Simulation summary

DFT-HSE06 predicts that CdI2-type tin(IV) selenide (ε = +2.25% along [11-20], all other strain components zero) has a calculated bandgap energy of 0.75 eV. Experiment gives unstrained SnSe2 (P-3m1) a band gap of 1.02 eV.

DFT-HSE06 predicts that tetragonal SeTeZn2 in P-4m2, #115 has a calculated bandgap energy of 1.82 eV. When ZnSe0.5Te0.5 (alloy, F-43m) is measured, the band gap is 2.12 eV.

DFT-r2SCAN predicts that SnWO5 in Cc (-3% uniaxial strain along [010], other dimensions held) has a calculated bandgap energy of 1.80 eV.

DFT (LDA) predicts that NiAs-type cobalt monoantimonide has a calculated bandgap energy of 0.00 eV.

HSEsol gives hexagonal GaInS2 in P-6m2, #187 a calculated bandgap energy of 1.76 eV.

GW (G₀W₀@LDA) predicts that cubic potassium tantalum oxide (KTaO3) in Pm-3m, #221 (ε_biax = -1.6% in the (001) plane) has a calculated bandgap energy of 3.65 eV. In the lab, unstrained KTaO3 (Pm-3m) shows a band gap of 3.6 eV (powder, diffuse reflectance absorption spectroscopy).

DFT-HSE06 predicts that HfTiO4 in Cmmm has a calculated bandgap energy of 3.70 eV. As measured, HfTiO4 (orthorhombic, Pbcn) has an optical gap of 3.42 eV (film, as deposited, indirect allowed transition, XPS Hf:Ti 0.48:0.52, optical absorption).

DFT-PBE predicts that a sheet of SnSSe has a calculated bandgap energy of 0.82 eV.

PBE+D3(BJ) gives Al5As4Sb in I-4m2 (+0.5% biaxial strain in the (001) plane) a calculated bandgap energy of 1.17 eV.

DFT-r2SCAN predicts that B2 AgMg has a calculated bandgap energy of 0.00 eV. As measured, it has a band gap of 0 eV (metallic, no gap).

HSE06@PBE predicts that trigonal Se3Te5W4 in P3m1, #156 has a calculated bandgap energy of 1.05 eV.

PW91 gives trigonal AgCo2Cu in P3m1, #156 a calculated bandgap energy of 0.00 eV.

HSE06@PBE predicts that K2AuAs in Cmcm has a calculated bandgap energy of 1.53 eV.

TPSS gives tetragonal CoNi3Si8 in P4/mmm, #123 (ε_biax = +2% in the (001) plane) a calculated bandgap energy of 0.00 eV.

PBE0@PBE predicts that wurtzite gallium(III) phosphide (ε = +2.4% along [11-20], all other strain components zero) has a calculated bandgap energy of 2.42 eV. In experiments on GaP (P63mc), the band gap is 2.19 eV (nanostructure, film, 10 K, photoluminescence excitation).

HSEsol gives CsKPdF6 in F-43m a calculated bandgap energy of 4.43 eV.